Crystal	Space group	Case	measured	Theory	Remark	Result
NbFe<sub>2</sub>Te<sub>3</sub>	P2<sub>1</sub>/m	-	-	r2SCAN+rVV10	doubtful: it includes the strain energy of another functional's geometry	formation energy -0.3 eV atom⁻¹
NaNdTiO<sub>4</sub>	P4/nmm	Cl atom occupying an O lattice site (4-fold site), 6.25% Cl substitution	-	PBEsol	-	cell length c 12.38 Å; doped-site bond distance d<sub>avg</sub>, averaged over the 2 nearest neighbours 2.364 Å; per-atom volume change ΔV/V<sub>0</sub> 7.169 %
Tl<sub>2</sub>MnSnBr<sub>6</sub>	R-3	-	-	PBEsol+SOC	-	total magnetic moment per atom 0.5 μ_B/atom
YVGe(100) surface	P4/nmm	slab thickness = 3.9 Å	-	PBEsol+DMFT	-	largest long-lived d-shell local moment in the paramagnetic state 1.303 μB; maximum short-time (τ = 0) d-shell moment 2.284 μB; quasiparticle mass enhancement factor m*/m<sub>b</sub> 2.263
K<sub>2</sub>LaO<sub>6</sub>I	Fm-3m	-	-	SevenNet-0 (machine-learned potential)	-	B<sub>0</sub> 102 GPa
Ca<sub>2</sub>Pd<sub>3</sub>Sb<sub>4</sub>	I4/mmm	neutral Ca vacancy defect (12-fold site), 36 atoms/cell	-	r2SCAN	-	DOS within ~0.4 eV of E<sub>F</sub> 0.422 states/eV per atom
MgLa2Al	P4/mmm	-	-	rev-vdW-DF2	-	DOS within ~0.4 eV of E<sub>F</sub> 0.885 states/eV per atom
InSn<sub>2</sub>Te<sub>4</sub>(110) surface	I-42d	slab thickness = 11.1 Å	-	PBEsol	-	E<sub>surf</sub> 0.2 J/m2
MgZrN<sub>2</sub>(101) surface	I4<sub>1</sub>/amd	slab thickness = 8.0 Å	-	r2SCAN+SOC	-	computed energy band gap 2.0 eV
WC-type vanadium carbide	-	-	VC (Fm-3m): volume = 9.14 Å³/atom (diffraction)	r2SCAN	-	atomic volume 9 Å3/atom
AuAsTe	C2/m	-	-	r2SCAN	-	a-axis lattice constant 11.81 Å; b lattice parameter 3.858 Å; cell length c 6.961 Å; density ρ 8.623 g/cc; mean nearest-neighbour distance 2.555 Å; conventional unit cell angle β 104.1 degrees
SrMgZnSb<sub>2</sub>O<sub>8</sub>	P3	-	-	MACE-MPA-0 (machine-learned potential)	-	formation energy -1.9 eV atom⁻¹
UPdGa(10-10) surface	P-62m	slab thickness = 5.9 Å	-	PBEsol	-	DOS within ~0.2 eV of E<sub>F</sub> 2.478 states/eV per atom; spin polarization near the Fermi level 75.49 %; largest local magnetic moment (spin contribution) 2.364 μB
Mg<sub>2</sub>RhSi	P6<sub>3</sub>/mmc	-	-	r2SCAN	-	a-axis lattice constant 4.165 Å; cell length c 8.879 Å
Sr<sub>2</sub>ZnSeO<sub>6</sub>	Fm-3m	-	-	PBEsol+U	-	atomic volume 12 Å3/atom
Sc<sub>5</sub>SnTe<sub>5</sub>(100) surface	C2/m	slab thickness = 18.4 Å	-	vdW-DF-C09	-	DOS within ~0.2 eV of E<sub>F</sub> 0.403 states/eV per atom
Ag9Cu	Pmmm	-	-	EAM (force field)	-	B<sub>0</sub> 107 GPa
ZrPd<sub>2</sub>Cu(001) surface	Pmmn	slab thickness = 9.7 Å	-	HSE06	doubtful: it includes the strain energy of another functional's geometry	E<sub>surf</sub> 1.9 J/m2
MgZnIn	-	film with its surfaces parallel to the (11-20) planes, about 9 Å thick, with aluminum in place of the outermost indium	-	PBEsol	-	mean nearest-neighbour distance 2.760 Å; distance between the outermost atomic planes 7.061 Å; distance from a substituent to the closest unsubstituted atom of the slab 2.586 Å
Mg<sub>2</sub>HgZn<sub>2</sub>Te<sub>5</sub>(100) surface	Imm2	slab thickness = 6.7 Å	-	HSE06	-	computed energy band gap 2.5 eV
rock-salt InAs	Fm-3m	Na substituting for In, 1 in 16	-	PBEsol	doubtful	substitutional energy 0.0 eV
Pb<sub>3</sub>Sc<sub>4</sub>O<sub>9</sub>	R-3m	-	-	B1WC	-	computed energy band gap 3.4 eV
Mg<sub>2</sub>IrZn<sub>2</sub>	C2/c	-	-	PET-OMAD-S (machine-learned potential)	-	atomic volume 15 Å3/atom
Rb2Co2NiS4	Fmmm	(110) surface, 7.3 Å film	-	HSE12s	doubtful: it includes the strain energy of another functional's geometry	E<sub>surf</sub> 0.6 J/m2